Computed values

Formula, Space group, Case, measured, Theory, Result
Zr3O, R-3c, -, volume = 17.83 Å³/atom (diffraction), r2SCAN+SOC, mean atomic volume 18.0 A^3/atom
Al2Au3Sc, P4/mmm, -, -, DFT-r2SCAN, enthalpy of formation -0.53 eV atom⁻¹
Sm2BaO3, P-3m1, same cell size and shape as BaLa2O3, -, LDA+U, total magnetic moment per atom 1.94 μ_B/atom
VAl3Fe6Si2, Cmmm, [001] axis strained uniaxially by +1.6%, -, DFT-HSE06, lowest ω_opt(Γ) (< 0 if imaginary) 216.1 1/cm